compound	space group	theory	remark	highest optical phonon frequency at Γ [cm^-1]	measured
Ba2Cu2FeF12	P-1	PBEsol+U	without LO-TO splitting	658	-
Ca3(AsO4)2	C2/m	r2SCAN	has imaginary modes; without LO-TO splitting	822	-
GeNb2O6	R3m	r2SCAN	without LO-TO splitting	955	-
Ca3In2P4	Pnnm	r2SCAN	without LO-TO splitting	336	-
CsPr(CO3)2	P-1	r2SCAN	without LO-TO splitting	1592	-
CaAlSiH	P3m1	r2SCAN	without LO-TO splitting	1308	-
Si	C2/m	r2SCAN	without LO-TO splitting	542	Si (diamond cubic, Fd-3m): highest zone-centre phonon = 520 cm⁻¹ (single crystal, micro-Raman)
Ba3Tm4O9	R32	r2SCAN	without LO-TO splitting	693	-
Sr2GdO4	Pbam	r2SCAN	without LO-TO splitting	490	-
KAg2NbSe4	Ama2	r2SCAN+rVV10	has imaginary modes; without LO-TO splitting	316	-
CsHS2O6F2	C2/c	r2SCAN	has imaginary modes; without LO-TO splitting	1501	-
Sn4(C2O4)(PO4)2	P2_1/c	r2SCAN	without LO-TO splitting	1635	-